| formula | symmetry | system | lab value | functional | remark | maximum zone-center phonon frequency (no LO-TO splitting) [cm^-1] |
|---|---|---|---|---|---|---|
| SnInAgTe₃Se | P1 | - | - | DFT (r2SCAN) | without LO-TO splitting | 211 |
| Ti2Pt2SnSi | R3m | - | - | DFT (PBEsol) | without LO-TO splitting | 320 |
| CsPSSe₂ | Immm | - | - | DFT (r2SCAN) | without LO-TO splitting | 518 |
| Zn₄Ni₂Mn | R-3m | - | - | hybrid DFT (HSE06) | doubtful; without LO-TO splitting | 238 |
| B₅N₄P | I-4 | - | - | DFT (PBEsol) | without LO-TO splitting | 1053 |
| Al₂Ga₄Sb₃As₃ | P-4m2 | - | - | PET-OMat-S (machine-learned potential) | without LO-TO splitting | 343 |
| SrCdO2 | Pnma | on the lattice of SrZnO2 | - | DFT (PBEsol) | without LO-TO splitting | 594 |
| Hf₄SiC₂As | P-6m2 | - | - | PET-OMat-S (machine-learned potential) | without LO-TO splitting | 551 |
| Re₂VNb | Fm-3m | - | - | hybrid DFT (HSE06) | without LO-TO splitting | 275 |
| PbCd₃STe₃ | P3m1 | in the unit cell of Cd₃HgSTe₃ | - | DFT (PBEsol) | without LO-TO splitting | 276 |
| NaBrF₂ | P6₃/mmc | - | - | BLYP | without LO-TO splitting | 488 |
| Nb₃ZrC₂P₂ | P3m1 | - | - | DFT (r2SCAN) | without LO-TO splitting | 588 |
| L21 AlRu₂Nb | - | - | - | HISS | without LO-TO splitting | 321 |
| CaZnSn | C2/m | - | - | PET-MAD-S 1.6 (machine-learned potential) | without LO-TO splitting | 199 |
| MgScTiCSn | Pmmm | uniaxial strain ∥ [010]: +0.75% | - | HSE03 | without LO-TO splitting | 585 |
| ZnBeGe₂As₄ | I-4 | uniaxial strain ∥ [110]: -0.5% | - | hybrid DFT (HSE06) | without LO-TO splitting | 519 |
| ScInAl2N4 | C2/m | +1.6% biaxial strain in the (100) plane | - | DFT (r2SCAN) | without LO-TO splitting | 654 |
| W₃Ta₂Nb | P-3m1 | - | - | DFT (PBEsol) | without LO-TO splitting | 240 |
| Sn₂TiSr₂BaO₉ | P3m1 | - | - | MACE-MPA-0 (machine-learned potential) | without LO-TO splitting | 750 |
| VRuPdAu | Pmmm | - | - | PET-OMat-S (machine-learned potential) | without LO-TO splitting | 210 |
| HfTaAlC | P-6m2 | - | - | DFT (PBEsol) | without LO-TO splitting | 647 |
| Al₃GaN₃As | P3m1 | (0001)-plane biaxial strain: -2.4% | - | hybrid DFT (HSE06) | without LO-TO splitting | 748 |
| c-BAs | - | uniaxial strain ∥ [110]: +0.8% | unstrained BAs (zinc blende, F-43m): highest zone-centre phonon 698 cm⁻¹ (single crystal, 294 K, Raman spectroscopy) | DFT (PBEsol) | without LO-TO splitting | 690 |
| Pb3ZnSe3Te | R3m | on the lattice of Pb3CdSe3Te | - | DFT (r2SCAN) | without LO-TO splitting | 149 |
| YSi₂ | P6/mmm | uniaxial strain ∥ [1-100]: +2.4% | - | SevenNet-0 (machine-learned potential) | without LO-TO splitting | 333 |
| Al₂Cs₂P₂S | C2/m | - | - | DFT (PBEsol) | without LO-TO splitting | 432 |
| Ir₂NiCr₃Zr₆ | Cmmm | - | - | DFT (PBEsol) | without LO-TO splitting | 243 |
| t-HfO₂ | - | shear strain of +3.6% between the [001] and [110] directions | unstrained HfO2 (P21/c): highest zone-centre phonon 773 cm⁻¹ (Raman scattering) | DFT (PBEsol) | without LO-TO splitting | 666 |
| beta-PbO2 | P42/mnm | +0.5% biaxial strain in the (110) plane | unstrained PbO2 (P42/mnm): highest zone-centre phonon 653 cm⁻¹ (Raman) | PET-MAD-S 1.6+D3(BJ) (machine-learned potential) | without LO-TO splitting | 640 |
| Cr6PdPtN2 | Fm-3m | - | - | DFT (r2SCAN) | doubtful: the cells may be in different spin or electronic states, so their differences needn't come from the stated change; without LO-TO splitting | 672 |
| Zn₂Mg₃Cu | Amm2 | in the unit cell of AgMg₃Zn₂ | - | PET-OMat-S (machine-learned potential) | without LO-TO splitting | 277 |
| Al₄Co | R-3m | - | - | PET-OMat-S (machine-learned potential) | without LO-TO splitting | 354 |